{"formula": "alpha-MoTe2", "case": "neutral molybdenum vacancy, 24-atom cell, Mo-rich", "xc": "DFT-LDA", "remark": "doubtful: it includes the strain energy of another functional's geometry", "defect formation enthalpy ΔHf [eV]": 3.09}
{"formula": "BN", "sg": "F-43m", "case": "(110) slab, 9.0 Å film", "xc": "HSEsol", "computed VBM–CBM gap [eV]": 3.66, "expt.": "bulk BN (cubic, F-43m): band gap 6.4 eV"}
{"formula": "HfZr3O8", "sg": "Pmm2", "case": "neutral oxygen vacancy (site 6 of 6), 24-atom cell", "xc": "GGA-PBE", "computed widest DOS gap near the Fermi level EF [eV]": 2.642, "computed energy of the lowest unoccupied state relative to the highest occupied state [eV]": 0.938}
{"formula": "SnGeSb2Te5", "sg": "Cm", "case": "(010) slab, 6.2 Å film", "xc": "GGA-PBEsol", "valence band maximum below the vacuum level [eV]": 4.48}
{"formula": "Pt2GeSi", "sg": "Pmma", "case": "(100) surface, 7.5 Å film", "xc": "GGA-PBE", "density of states within about 0.2 eV of the Fermi energy [states/eV per atom]": 0.289}
{"formula": "HfGeSi4N8", "sg": "I-4", "case": "neutral silicon interstitial, 28-atom cell, from the pure elements", "xc": "SevenNet-0 (machine-learned potential)", "defect formation enthalpy ΔHf [eV]": 3.36}
{"formula": "Janus SnSSe", "case": "two-dimensional structure, 4 layers", "xc": "GLLB-SC", "computed VBM–CBM gap [eV]": 1.09, "expt.": "SnSSe (alloy, P-3m1): band gap 1.59 eV (nanostructure, diffuse reflectance)"}
{"formula": "In2GaAsSb2", "sg": "Pm", "case": "neutral indium-on-arsenic antisite defect (next to 2 Ga and 2 In), 24-atom cell, from the pure elements", "xc": "rSCAN", "remark": "doubtful: it includes the strain energy of another functional's geometry", "defect formation enthalpy ΔHf [eV]": 1.33}
{"formula": "YAl3O6", "sg": "R3", "case": "neutral oxygen vacancy (4-fold site), 40-atom cell, from the pure elements", "xc": "DFT-LDA", "defect formation enthalpy ΔHf [eV]": 7.07}
{"formula": "WC", "sg": "P63/mmc", "xc": "MACE-MPA-0 (machine-learned potential)", "E_form [eV per atom]": -0.03, "expt.": "WC (hexagonal, P-6m2): formation enthalpy -41 kJ/mol"}
{"formula": "PdNiGe2", "sg": "Pmc21", "case": "(010) slab, 12.0 Å film", "xc": "r²SCAN", "density of states within about 0.2 eV of the Fermi energy [states/eV per atom]": 0.449}
{"formula": "MnNiS2", "sg": "R-3m", "case": "(10-10) surface, 5.8 Å film", "xc": "DFT-LDA", "remark": "doubtful", "nearest-neighbor distance averaged over all atoms [angstrom]": 2.142, "slab thickness between the outermost nuclei [angstrom]": 6.141, "minimum nearest-neighbour distance [angstrom]": 2.086}
{"formula": "Lu2AlGaB8", "sg": "Amm2", "xc": "GGA-PBEsol", "average volume per atom [Å³/atom]": 9.8}
{"formula": "Nb2AsPO10", "sg": "P-4m2", "xc": "GGA-PBE", "one-third of the trace of the high-frequency dielectric tensor": 4.117}
{"formula": "Hg2ZnS2Se", "sg": "P3m1", "case": "(11-20) surface, 4.2 Å film", "xc": "DFT-LDA", "conduction band minimum below the vacuum level [eV]": 4.35}
{"formula": "wurtzite HgSe", "sg": "P63mc", "case": "(10-10) slab, 15.1 Å film", "xc": "GGA-PBEsol", "conduction band minimum below the vacuum level [eV]": 5.15}
{"formula": "TiCoBi", "sg": "F-43m", "case": "(110) slab, 10.5 Å film", "xc": "DFT-LDA", "valence band maximum below the vacuum level [eV]": 4.46}
{"formula": "La2Pt3AuSnSi3", "sg": "P1", "xc": "GGA-PBEsol", "E_form [eV per atom]": -0.91}
{"formula": "rutile HfO2", "case": "(001) slab, 8.0 Å film", "xc": "TPSS", "computed smallest direct gap [eV]": 3.503, "expt.": "bulk HfO2 (monoclinic, P21/c): smallest direct gap 5.61 eV (powder, 300 K, diffuse reflectance)"}
{"formula": "SrCaSi", "sg": "Pnma", "xc": "PBE+D4", "computed VBM–CBM gap [eV]": 0.40}
{"formula": "Fe3Co", "sg": "Pmma", "case": "(100) slab, 7.9 Å film", "xc": "GGA-PBEsol", "nearest-neighbor distance averaged over all atoms [angstrom]": 2.392, "slab thickness between the outermost nuclei [angstrom]": 5.950, "minimum nearest-neighbour distance [angstrom]": 2.345}
{"formula": "VSnS4", "case": "two-dimensional structure", "xc": "GGA-PBE", "remark": "doubtful: the average over energy may be far from the value at the Fermi level itself, and can even change the other way", "density of states within about 0.4 eV of the Fermi energy [states/eV per atom]": 0.489}
{"formula": "zinc-blende MgSe", "sg": "F-43m", "case": "(110) slab, 8.4 Å film", "xc": "rSCAN", "valence band maximum below the vacuum level [eV]": 6.57}
{"formula": "ZrSiGeO6", "sg": "P2", "xc": "GGA-PBE", "remark": "doubtful", "hole eff. mass (directional harmonic avg.) [m₀]": 2.681}